Crystal & Symmetry & Case & observed & Theory & Remark & Electron affinity [eV] \\
\hline
zinc-blende SnC & - & (110)-oriented surface, 5.4 Å film, hydrogen-capped & - & DFT (PBE) & - & 2.36 \\
2H-SiC & - & (10-10)-oriented surface, 5.3 Å film, hydrogen-capped & - & r2SCAN+D4 & - & 1.39 \\
hydrophilite (CaCl$_{2}$) & - & (010)-oriented surface, 19.2 Å film & - & r2SCAN meta-GGA & - & 2.28 \\
BaHfS$_{3}$ & P3m1 & (11-20)-oriented surface, 8.9 Å film & - & DFT (PBEsol) & - & 2.55 \\
ScBi$_{3}$S$_{2}$Se$_{2}$Te$_{2}$ & - & freestanding sheet & - & DFT-LDA & doubtful & 5.10 \\
cubic ZrOS & - & (001)-oriented surface, 11.5 Å film & - & HSE06@PBE & - & 2.30 \\
WMoSe$_{4}$ & - & freestanding sheet & - & LAK & - & 3.62 \\
TiO$_{2}$ & - & film with its surfaces parallel to the (001) planes, about 9 Å thick, with S for the outermost O & - & DFT-LDA & - & 5.79 \\
hexagonal GaS & - & freestanding sheet, 2 layers & - & optB88-vdW & - & 3.89 \\
Bi$_{2}$Sb$_{4}$Se$_{6}$Te$_{3}$ & C2/m & freestanding sheet, 1 layer & - & PBEsol+D3(BJ) & - & 4.52 \\
Sc$_{2}$OSeTe & R3m & (11-20)-oriented surface, 3.7 Å film & - & DFT (PBEsol) & - & 4.20 \\
orthorhombic CaSnO$_{3}$ & - & (001)-oriented surface, 5.6 Å film & - & DFT-LDA & - & 3.62 \\
In4AlP3Sb2 & R3m & (010) surface, 4.3 Å film & - & DFT (PBEsol) & - & 3.66 \\
rock-salt AgCl & Fm-3m & (001) surface, 5.6 Å film & AgCl (Fm-3m): electron affinity 3 eV & DFT (PBE) & - & 4.43 \\
Ga$_{2}$TeSe & R3m & freestanding sheet, 1 layer & - & HSE06@PBE & doubtful & 3.54 \\
BiI$_{3}$ & - & freestanding sheet & - & HSE06 hybrid DFT & - & 3.70 \\
Ca$_{2}$NI & R-3m & (11-20)-oriented surface, 3.8 Å film & - & HSE06@PBE & - & 1.77 \\
Cd$_{5}$SSe$_{4}$ & R3m & (11-20)-oriented surface, 8.7 Å film & - & RPBE & - & 4.07 \\
Li$_{2}$ScBiS$_{4}$ & C2/m & (010)-oriented surface, 3.8 Å film & - & SCAN & - & 2.94 \\
In$_{2}$AlAs$_{3}$ & Imm2 & (100)-oriented surface, 8.4 Å film & - & DFT (PBEsol) & - & 3.99 \\
ScCu2InO4 & C2/m & (010) surface, 4.9 Å film & - & HSEsol & - & 3.31 \\
SbGaSe$_{2}$Te & - & freestanding sheet & - & DFT (PBEsol) & doubtful & 4.38 \\
Bi$_{2}$InSbTe$_{6}$ & - & freestanding sheet & - & SCAN & doubtful & 4.77 \\
Cd3MgZn2O6 & P31m & (10-10) surface, 5.1 Å film & - & DFT (PBEsol) & - & 4.55 \\
Ga2S2Se & Cc & (010) surface, 9.8 Å film & - & rev-vdW-DF2 & - & 4.67 \\
MoSSe & P-3m1 & sheet, 1 layer & - & PBE+D3(BJ) & doubtful & 3.58 \\
In$_{2}$AlPAs$_{2}$ & Cm & (010)-oriented surface, 8.3 Å film & - & DFT-LDA & - & 4.23 \\
galena (PbS) & Fm-3m & (110)-oriented surface, 10.4 Å film & PbS (Fm-3m): electron affinity 4.6 eV (300 K) & r2SCAN meta-GGA & - & 4.19 \\
GaAl3P3As & R3m & (11-20) surface, 7.8 Å film & - & DFT (PBEsol) & - & 4.35 \\
B1 CaTe & - & (110)-oriented surface, 15.6 Å film & CaTe (Fm-3m): electron affinity 3.53 eV (temperature dependence of conductivity and thermionic emission) & revPBE & - & 2.79 \\
InGaZnO$_{4}$ & R3m & (11-20)-oriented surface, 8.4 Å film & - & DFT (PBE) & - & 4.76 \\
CdMgSSe & R3m & (11-20) surface, 8.4 Å film & - & DFT (PBE) & - & 4.01 \\